First-principles data

DFT (r2SCAN) predicts that the (02-21) rhombohedral Hf2NiAl3 surface (space group R-3m) has a surface energy of 1.96 J/m².
DFT (r2SCAN) predicts that hexagonal Ca2PdGe3 (space group P6/mmm) has a formation energy of -0.75 eV per atom.
DFT (r2SCAN) predicts that La5Sn2O12 (space group C2/m) has a net magnetic moment of 0.05 μB per atom.
DFT (r2SCAN) predicts that orthorhombic Zr3GeN (space group Cmcm) has a shear modulus of 98 GPa and a Young's modulus of 245 GPa.
Measurements on CaNb2O4 (Pbcm) find a volume of 12.55 Å³/atom (diffraction). hybrid DFT (HSE06) predicts that orthorhombic CaNb2O4 (space group Pbcm) has a volume of 12.4 Å³ per atom.
the study of doping limits (r²SCAN+rVV10, against HSE06's band edges) gives stannite-type Cu2CdSiTe4 a n-type doping limit below the conduction-band bottom of 0.77 eV and a p-type doping limit above the valence-band top of -0.09 eV.
DFT (r2SCAN) gives tetragonal Ag2HgGeTe4 (space group I-4) a net magnetic moment of 0.00 μB per atom.
DFT (r2SCAN) gives Bi2MgSnO6 (space group R3) a shear modulus of 44 GPa and a Young's modulus of 114 GPa.
hybrid DFT (HSE06) gives monoclinic Cu2GeTeS2 (space group Cm) a theoretical band gap of 0.00 eV.
DFT (r2SCAN) gives orthorhombic CaZnIn (space group Pnma) a bulk modulus of 49 GPa.
r²SCAN+rVV10 predicts that Bi3RuO7 (space group C2221) has an elongation of the equilibrium shape of 1.006, a flatness of the equilibrium shape of 1.07, a share of the equilibrium shape on its main form of face of 30 %, a mean surface energy of the equilibrium shape of 0.83 J/m², a formation energy of a 5 nm particle of -1.203 eV per atom and a sphericity of the equilibrium shape of 0.95.
r²SCAN+rVV10 predicts that rhombohedral TbCu3Te3 (space group R-3) has a formation energy of -0.60 eV per atom.
DFT (r2SCAN) predicts that MoPt2-type WPt2 has a mean linear thermal expansion at 300 K in the full quasi-harmonic approximation by r2SCAN of 8.5 10⁻⁶/K and a share of the positive part of the expansion at 300 K that modes with a negative Grüneisen parameter cancel, by r2SCAN of 0.00 %.
DFT (r2SCAN) gives the (210) orthorhombic TbPdGe surface (space group Pnma) a surface energy of 1.34 J/m².
an optimally tuned hybrid with spin-orbit coupling gives orthorhombic Cs2SnAs2 (space group Ibam) a theoretical band gap of 2.01 eV.
Experiment gives the (310) surface of Nb (Im-3m) a work function of 4.18 eV ((310) face). DFT (r2SCAN) predicts that the (310) body-centered cubic niobium surface has a work function of 3.69 eV.
the study of adsorption in HSE06 (starting from r²SCAN's structures) gives the (0001) trigonal ZrTi5N2 surface (space group P3m1) an adsorption energy of CO by HSE06 of -4.374 eV.
the study of a defect (r²SCAN+rVV10, against HSE06's band edges) gives interstitial S in AgGaTeSe (space group I212121) a defect's formation energy in mid-gap, under the growth that favours it of 1.38 eV and an interstitial's formation energy in mid-gap, from its element of 0.74 eV.
hybrid DFT (HSE06) predicts that rhombohedral CaY2O (space group R-3m) has a theoretical band gap of 0.00 eV.
DFT (r2SCAN) predicts that tetragonal MnCoGa2 (space group P4/mmm) has a formation energy of -0.18 eV per atom.
a search for surface states (r²SCAN) predicts that tetragonal Cu2GaAlTe4 (space group I-4) (remark: may differ on a face or cut of like energy) has a theoretical reach of empty surface states into the gap of 0.01 eV, a theoretical reach of filled surface states into the gap of 0.00 eV and a theoretical part of the gap that surface states fill of 0.01 eV.
DFT (r2SCAN) predicts that orthorhombic Hf2Mo3Si4 (space group Pnma) has a net magnetic moment of 0.00 μB per atom.
DFT (r2SCAN) predicts that the (21-30) hexagonal Li2Sc3Pt3 surface (space group P63/mcm) has a work function of 3.57 eV.
r²SCAN+rVV10, against HSE06's band edges gives the point defect P_S in realgar (tetraarsenic tetrasulfide) (space group P21/c) a defect's deepest level, from the nearer band edge of 0.80 eV, a defect's donor level, below the conduction-band bottom of 1.70 eV, a defect's acceptor level, above the valence-band top of 0.80 eV, a defect's classical barrier to capture of 0.47 eV and a peak energy of the acceptor's emission of 0.97 eV.